Computed values

At the PET-OMat-S+D3(BJ) (machine-learned potential) level, zinc-blende MgTe (ε = -3.6% along [001], all other strain components zero) shows an energy relative to the unstrained cell of 5.512 meV/atom and a uniaxial stress, positive in tension of -1.511 GPa.

According to BLYP, Lu2TaNbO8 (I-4) has a volume of 12.7 Å³ per atom.

At the GGA-PBEsol level, KHCl₂ (R3̄m, #166) shows a lowest optical phonon at the zone centre (negative if imaginary) of 86.22 cm⁻¹, a mean electronic relative permittivity of 2.155, a long-wavelength refractive index (mean over directions) of 1.468 and a birefringence (extraordinary less ordinary index) of 0.189.

At the GGA-PBEsol level, LuTaO₄ (I4₁/a, #88) shows a static dielectric constant of 26.1. As measured, LuTaO4 (M'-type fergusonite, P2/a, P2/c) has a static permittivity of 16.2 (ceramic, 300 K, infrared reflectivity fit).

According to r²SCAN, K2SCl6 (C2/m) has a volume of 25.8 Å³ per atom.

According to r²SCAN, ordered Ba₀.₅Sr₀.₅Mg₂ (F4̄3m, #216) has an electron-phonon coupling constant λ of 0.452 and an electrons' mean free path at 300 K of 4.881 nm.

At the HSE level, SrBaSSe (R3m) shows a volume of 31.8 Å³ per atom.

According to r²SCAN, CsScTe₂ (Ama2, #40) (remark: doubtful) has an electron effective mass of 2.08 electron masses.

According to PET-OMAD-S+D3(BJ) (machine-learned potential), InSb₃STe₅ (Cm, #8) has a shear modulus (Hill average) of 20.78 GPa, a Young's modulus (Hill average) of 54.62 GPa and a Poisson's ratio (Hill average) of 0.314.

According to rVV10, Nb6IrPd (I4/mmm) has a formation energy of -0.21 eV per atom.

According to HSE, Ba₄Zr₃PbO₁₂ (Im3̄m, #229) (remark: without LO-TO splitting) has a highest zone-center phonon of 771 cm⁻¹.

At the r2SCAN+rVV10 level, InAsO₄ (I4₁/a, #88) (remark: doubtful) shows a hole mass (harmonic mean over directions) of 2.816 m_e.

According to LDA, Ba₂MgZnAl (Cm, #8) has a volume of 28.7 Å³ per atom.

At the BLYP level, Sc₄Zn₃Al (R3̄m, #166) shows a calculated band gap of 0.00 eV.

According to r2SCAN+D3(BJ)-ATM+SOC, InGa₂BAs₄ (Cm, #8) has a calculated band gap of 0.20 eV.

According to HSE06+D3(BJ), Ga₆Se₅S (P3m1, #156) (uniaxial strain ε = +2.4% along [11̄00]) has a lowest optical phonon at the zone centre (negative if imaginary) of 18.67 cm⁻¹.

According to MACE-MPA-0 (machine-learned potential), TiAg₂ (P6/mmm, #191) has a volume of 17.5 Å³ per atom.

At the GGA-PBEsol level, KCsS (P6₃/mmc, #194) shows a hole mass (harmonic mean over directions) of 1.108 m_e.

At the SevenNet-0 (machine-learned potential) level, CaLaAu₂ (Fm3̄m, #225) shows a formation energy of -0.83 eV per atom.

According to LDA, Li₄CuAsBrCl (Imm2, #44) has a formation energy of -1.00 eV per atom.

According to r2SCAN+D3(BJ), BeZnSe₂ (Pna2₁, #33) has a mean electronic relative permittivity of 5.961 and a long-wavelength refractive index (mean over directions) of 2.442.

At the r²SCAN level, Cu₂ZnSiS₄ (Pmn2₁, #31) ((001) biaxial strain, ε = -0.75%) shows a volume of 17.7 Å³ per atom. In the lab, unstrained Cu2ZnSiS4 (Pmn21) shows a volume of 18.26 Å³/atom (296 K, diffraction).

According to HSE, Ag₂CdGeS₃Se (Cm, #8) has a mean distance from the Cd site to its 4 nearest neighbours of 2.600 Å.

At the GGA-PBEsol level, CaZnGeSe₄ (I4̄, #82) shows a volume of 26.4 Å³ per atom.

According to GGA-PBEsol, TaTi₂Co₉ (P3̄m1, #164) has a density of states within about 0.4 eV of the Fermi level of 1.313 states/eV per atom, a shear modulus (Hill average) of 131.4 GPa, a Young's modulus (Hill average) of 335.9 GPa, a highest zone-centre vibration of the computed cell of 300.5 cm⁻¹, a Poisson's ratio (Hill average) of 0.278 and a longitudinal speed of sound in a polycrystal of 6.541 km/s.

According to r²SCAN, LaIr₂SiAs (I4mm, #107) has a resistivity times mean free path, ρλ (along c) of 15.29 10⁻¹⁶ Ω m².

According to GGA-PBEsol, NaAgCdSiS₂Se₂ (P1, #1) has a lowest optical phonon at the zone centre (negative if imaginary) of 38.37 cm⁻¹, a mean electronic relative permittivity of 6.189 and a long-wavelength refractive index (mean over directions) of 2.488.

At the PET-MAD-S 1.6 (machine-learned potential) level, CsHgBrCl2 (P21/m) shows a formation energy of -1.38 eV per atom.

At the N12 level, La₂Cu₃Si (Pmm2, #25) shows a formation energy of -0.39 eV per atom.

At the r²SCAN level, ordered Ga₀.₈Al₀.₂P₀.₈As₀.₂ (Imm2, #44) shows a hole mass (harmonic mean over directions) of 0.254 m_e.

According to SCAN, Ga3AlN3As (R3m) (on the lattice of Ga3AlN3P) (remark: doubtful: the gap is so narrow that the bands may be crossed or inverted) has a calculated band gap of 0.10 eV.

At the BEEF-vdW level, LuTaSe₄ (P2/c, #13) shows a formation energy of -1.00 eV per atom.